Calculated properties

Task: estimate the r2SCAN+rVV10 result for B2 RhYb.
Answer: formation energy -0.71 eV per atom

Q: What does r2SCAN+rVV10 give for orthorhombic Pb2Pd2As (Cmc21, orthorhombic)?
A: The volume is 21.6 Å³ per atom.

Task: estimate the HSE06 hybrid DFT result for trigonal Nd2O2Se (P-3m1, trigonal) (remark: 4f levels left out).
Answer: calculated band gap 3.13 eV

Task: estimate the r2SCAN+U result for tetragonal FeAsO4 (I-4, tetragonal).
Answer: largest atomic moment 3.84 μB, magnetisation 0.00 T and lead of parallel spins over the best other order -11 meV per magnetic atom
Experimentally, FeAsO4 (P21/c) has an ordered moment of 4.01 μB (for Fe, 4.2 K, time-of-flight neutron powder diffraction).

Task: estimate the r2SCAN meta-GGA result for TiCuGe2 (P4/nmm).
Answer: formation energy -0.34 eV per atom

Q: What does r2SCAN meta-GGA give for tetragonal Al3Ni5Si7 (I-4m2, tetragonal)?
A: The volume is 13.3 Å³ per atom.

Task: estimate the GGA-PBE result for the B-segregated Σ5(100) twist GB in Cu.
Answer: work of separation 2.70 J/m², segregation energy -1.63 eV per solute, segregation energy of the least bound solute -1.63 eV and boundary expansion 0.373 Å

Task: estimate the VASP (PBEsol with hybrid band edges) result for Ge:Ga (N_Ga = 10^19.8 cm⁻³, T_growth = 700 °C) (remark: in holes, at the solubility limit).
Answer: log10 of the doping limit per cm³ 20.49